Computed values

Within DFT-PBEsol, CuIn2 (space group P-3m1) (at 1 GPa) is found to have a cell parameter a of 3.299 Å, a length of lattice vector c of 6.283 Å, a mass density of 8.222 g/cm3, an average nearest-neighbor distance of 2.680 Å, a minimum first-shell coordination distance d_min of In of 2.680 Å and a maximum first-shell bond length around indium of 2.680 Å.
ε-Hf3N2 ((0001)-plane biaxial strain: -1%) was studied in DFT-r2SCAN, where its cell parameter a equals 3.176 Å, its length of lattice vector c equals 23.45 Å, its mass density equals 13.70 g/cm3, its average nearest-neighbor distance equals 2.258 Å, its minimum first-shell coordination distance d_min of N equals 2.237 Å and its maximum first-shell bond length around nitrogen equals 2.291 Å. As measured, unstrained Hf3N2 (ε, R-3m) has a = 3.206, c = 23.26 Å (X-ray powder diffraction).
rhombohedral Al2CS (space group R-3m) was studied in DFT-PBE, where its cell parameter a equals 3.206 Å, its length of lattice vector c equals 16.48 Å, its mass density equals 3.330 g/cm3, its average nearest-neighbor distance equals 2.220 Å, its minimum first-shell coordination distance d_min of Al equals 2.120 Å and its maximum first-shell bond length around aluminum equals 2.120 Å.
monoclinic FeZn13 (space group C2/m) ((001)-plane biaxial strain: -1%) was studied in DFT-PBE, where its cell parameter a equals 10.62 Å, its lattice parameter b equals 7.541 Å, its length of lattice vector c equals 5.150 Å, its mass density equals 7.430 g/cm3, its average nearest-neighbor distance equals 2.577 Å and its minimum first-shell coordination distance d_min of Zn equals 2.572 Å. Measurements on FeZn13 (C2/m) find a = 13.424, b = 7.608, c = 5.061 Å (on the paper's own axes). Measurements on unstrained FeZn13 (monoclinic, C2/m) find a density of 7.18 g/cm³.
orthorhombic ordered LuMnGe1.5Si0.5 (space group Immm) was studied in DFT-PBE, where its cell parameter a equals 4.326 Å, its lattice parameter b equals 8.717 Å and its length of lattice vector c equals 15.12 Å.
hexagonal ZrReS4 (space group P-6m2) ((0001)-plane biaxial strain: +0.5%) was studied in PBE+D3(BJ), where its cell parameter a equals 3.396 Å, its length of lattice vector c equals 11.75 Å, its mass density equals 5.742 g/cm3, its average nearest-neighbor distance equals 2.480 Å, its minimum first-shell coordination distance d_min of Zr equals 2.539 Å and its maximum first-shell bond length around zirconium equals 2.539 Å.
orthorhombic Pb3CdS4 (space group Pmmm) ((001)-plane biaxial strain: +2%) was studied in DFT-r2SCAN, where its cell parameter a equals 4.193 Å, its lattice parameter b equals 6.006 Å, its length of lattice vector c equals 8.164 Å, its mass density equals 6.963 g/cm3, its average nearest-neighbor distance equals 2.880 Å and its minimum first-shell coordination distance d_min of Cd equals 2.799 Å.
monoclinic Al2B4N3P3 (space group Cm) ((001)-plane biaxial strain: -3%) was studied in PBE+D3(BJ), where its cell parameter a equals 13.60 Å, its lattice parameter b equals 2.787 Å, its length of lattice vector c equals 8.666 Å, its mass density equals 2.665 g/cm3, its average nearest-neighbor distance equals 1.630 Å and its minimum first-shell coordination distance d_min of P equals 1.752 Å.